First-principles data

With r2SCAN meta-GGA, we obtain for Cs1 Na2 S4 Sb1 (space group I-42m, tetragonal) a calculated density of 2.958 g/cc, a mean nearest-neighbour distance of 2.613 Å, a unit cell dimension a of 7.345 Å, a c of 8.927 Å and an average nearest-neighbor distance for sulfur atoms of 2.344 Å.

Calculations on η-AuSn4 (space group Ccce, orthorhombic) with PBEsol+D3(BJ) yield a V/N of 23.8 Å³/atom. Experimentally, AuSn4 (Aea2) has a volume of 24.84 Å³/atom (diffraction).

With PET-OMAD-S+D3(BJ) (machine-learned potential), we obtain for epsilon-InSe (space group P-6m2, hexagonal) (remark: without LO-TO splitting) a highest optical phonon frequency at Γ of 228 1/cm. Experiment gives InSe (P-6m2) a highest zone-centre phonon of 226 cm⁻¹ (Raman scattering).

Calculations on O6 Sb1 Sc1 Sr2 (space group I4/m, tetragonal) (+1.6% biaxial strain in the (110) plane) with DFT (PBEsol) yield a wavenumber of the lowest-lying optical phonon at the Brillouin zone centre (negative if imaginary) of -52.13 1/cm, a one-third of the trace of the high-frequency dielectric tensor of 4.308 and a n_avg (long-wavelength limit, mean over directions) of 2.076.

Calculations on Br1 Cl1 H2 K4 (space group P2/m, monoclinic) (+3% biaxial strain in the (001) plane, other dimensions held) with DD-RSH-CAM yield a calculated minimum direct energy gap of 6.574 eV.

With DFT (PBEsol), we obtain for LuInO3 (space group P21/m) (on the lattice of LuYO3) (remark: without LO-TO splitting) a highest optical phonon frequency at Γ of 578 1/cm.

With r2SCAN meta-GGA, we obtain for In3 P2 Sb1 (space group Imm2, orthorhombic) (remark: without LO-TO splitting) a highest optical phonon frequency at Γ of 319 1/cm. Experiment gives In3 P2 Sb1 (alloy, F-43m) a highest zone-centre phonon of 295 cm⁻¹ (film, room-temperature Raman scattering).

With r2SCAN meta-GGA, we obtain for Cu6 S4 Se4 Sn1 W1 (space group Imm2, orthorhombic) a V/N of 21.1 Å³/atom.